{"formula": "InAl2N3", "sg": "No. 8", "xc": "GGA-PBEsol", "remark": "doubtful: it includes the strain energy of another functional's geometry", "E_form [eV atom⁻¹]": -0.90}
{"formula": "Sc4In3N7", "sg": "C2/m", "xc": "r2SCAN+D3(BJ)", "E_form [eV atom⁻¹]": -1.28}
{"formula": "GeC (germanium carbide)", "sg": "No. 194", "xc": "r2SCAN+D3(BJ)", "remark": "doubtful: it includes the strain energy of another functional's geometry", "E_form [eV atom⁻¹]": 0.85}
{"formula": "Sc2Sb2S3Te3", "sg": "Cm", "xc": "PET-OMat-S (machine-learned potential)", "E_form [eV atom⁻¹]": -0.76}
{"formula": "LaYGa2O6", "sg": "No. 121", "xc": "r²SCAN", "E_form [eV atom⁻¹]": -2.93}
{"formula": "Ti3Pt3Ga2B", "sg": "Amm2", "xc": "GGA-PBEsol", "E_form [eV atom⁻¹]": -0.60}
{"formula": "BaCO3 (barium carbonate)", "sg": "No. 160", "xc": "GGA-PBEsol", "E_form [eV atom⁻¹]": -2.33, "observed": "BaCO3 (witherite, Pnma): formation enthalpy = -1216.3 kJ/mol (298 K)"}
{"formula": "Cs2Cr2P2O7", "sg": "Imm2", "xc": "PBE+U", "E_form [eV atom⁻¹]": -2.11}
{"formula": "ordered MoTe1.75S0.25", "sg": "No. 8", "xc": "rev-vdW-DF2", "E_form [eV atom⁻¹]": -0.33}
{"formula": "CaScGaC2", "sg": "No. 115", "xc": "GGA-PBEsol", "E_form [eV atom⁻¹]": 0.75}
{"formula": "L10 NbIr", "xc": "optB88-vdW", "E_form [eV atom⁻¹]": -0.52}
{"formula": "Fe4Pt", "sg": "No. 139", "xc": "revPBE", "remark": "doubtful: it includes the strain energy of another functional's geometry", "E_form [eV atom⁻¹]": -0.10}
{"formula": "oxygen-deficient perovskite Ca2Mn2O5", "xc": "PBE+U", "E_form [eV atom⁻¹]": -2.59}
{"formula": "Nb2WMo", "sg": "Pmm2", "xc": "MACE-MPA-0 (machine-learned potential)", "E_form [eV atom⁻¹]": -0.06}
{"formula": "NaCuH2S2", "sg": "No. 49", "xc": "GGA-PBE", "E_form [eV atom⁻¹]": -0.37}
{"formula": "WO3", "sg": "P4/nmm", "xc": "GGA-PBEsol", "remark": "doubtful: it includes the strain energy of another functional's geometry", "E_form [eV atom⁻¹]": -2.16, "observed": "WO3 (P21/c): formation enthalpy = -195.7 kcal/mol (298 K)"}
{"formula": "ordered InTe0.5S0.5", "sg": "No. 166", "xc": "SevenNet-0 (machine-learned potential)", "E_form [eV atom⁻¹]": -0.34}
{"formula": "K4SbTaO6", "sg": "No. 143", "xc": "GGA-PBE", "E_form [eV atom⁻¹]": -1.85}
{"formula": "Co3Ni2Si10", "sg": "I4/mmm", "xc": "SCAN", "remark": "doubtful: it includes the strain energy of another functional's geometry", "E_form [eV atom⁻¹]": -0.44}
{"formula": "LaNiIn2", "sg": "No. 63", "xc": "GGA-PBE", "E_form [eV atom⁻¹]": -0.42}
{"formula": "Na6CTe", "sg": "No. 187", "xc": "GGA-PBE", "E_form [eV atom⁻¹]": 0.18}
{"formula": "NaMo2O4", "sg": "No. 227", "xc": "GGA-PBEsol", "remark": "not the ground state", "E_form [eV atom⁻¹]": -1.64}
{"formula": "Y2CuO4", "sg": "No. 139", "xc": "GGA-PBEsol", "E_form [eV atom⁻¹]": -2.81}
{"formula": "TiSn4S8Se2", "sg": "No. 156", "xc": "PBE+D3(BJ)", "E_form [eV atom⁻¹]": -0.64}
{"formula": "WReS3Se", "sg": "No. 156", "xc": "rVV10", "E_form [eV atom⁻¹]": -0.53}
{"formula": "VTaNbC3", "sg": "No. 156", "xc": "PET-OMat-S (machine-learned potential)", "E_form [eV atom⁻¹]": -0.52}
{"formula": "WRe3O12", "sg": "No. 25", "xc": "DFT-LDA", "remark": "doubtful: it includes the strain energy of another functional's geometry", "E_form [eV atom⁻¹]": -1.87}
{"formula": "PbTi2SnO6", "sg": "No. 99", "xc": "r²SCAN", "E_form [eV atom⁻¹]": -2.54}
{"formula": "Ru4GeC3", "sg": "No. 160", "xc": "r²SCAN", "remark": "doubtful: it includes the strain energy of another functional's geometry", "E_form [eV atom⁻¹]": 0.44}
{"formula": "rutile GeO2", "sg": "P42/mnm", "xc": "GGA-PBEsol", "remark": "doubtful", "E_form [eV atom⁻¹]": -1.79, "observed": "formation enthalpy = -580.1 kJ/mol (298.15 K)"}
{"formula": "Al4SeS3", "sg": "P-3m1", "case": "P-3m1 order with 17% unlike pairs", "xc": "PBE+D3(BJ)", "E_form [eV atom⁻¹]": -0.86}
{"formula": "Hf3Ti3C4", "sg": "P3m1", "xc": "MACE-MPA-0 (machine-learned potential)", "E_form [eV atom⁻¹]": -0.72}